First-principles data

tetragonal AlAgRuTi (I-4m2, tetragonal) by DFT (r2SCAN) → N(E) within ~0.2 eV of EF 0.612 states/eV per atom, mean magnitude of the group velocity on the Fermi surface 3.710 10⁵ m/s, isotropically averaged Drude plasma energy 4.460 eV, free-carrier plasma energy in the ab plane 4.732 eV, intraband plasma frequency ωp (E ∥ c) 3.861 eV, ⟨ρλ⟩ (orientational average) 11.52 10⁻¹⁶ Ω m²
Ru2Pt (P-3m1) by DFT (PBEsol) → elastic constant C13 159.5 GPa, elastic constant C33 586.6 GPa, elastic constant C44 141.8 GPa, Poisson's ratio (Voigt–Reuss–Hill average) 0.269, longitudinal wave speed cL in a polycrystal 5.880 km/s, transverse wave speed cT in a polycrystalline solid 3.305 km/s
zinc-blende BP (F-43m), at 5 GPa by PET-OMAD-S (machine-learned potential) (remark: without LO-TO splitting) → ω_max(Γ) 817 cm⁻¹; vs experiment: BP (zinc blende, F-43m) at ambient pressure: highest zone-centre phonon 794 cm⁻¹ (300 K, Raman scattering)
cubic SnNb3 by MS2 → volume per atom 18.3 A^3/atom; vs experiment: volume 18.49 Å³/atom (diffraction)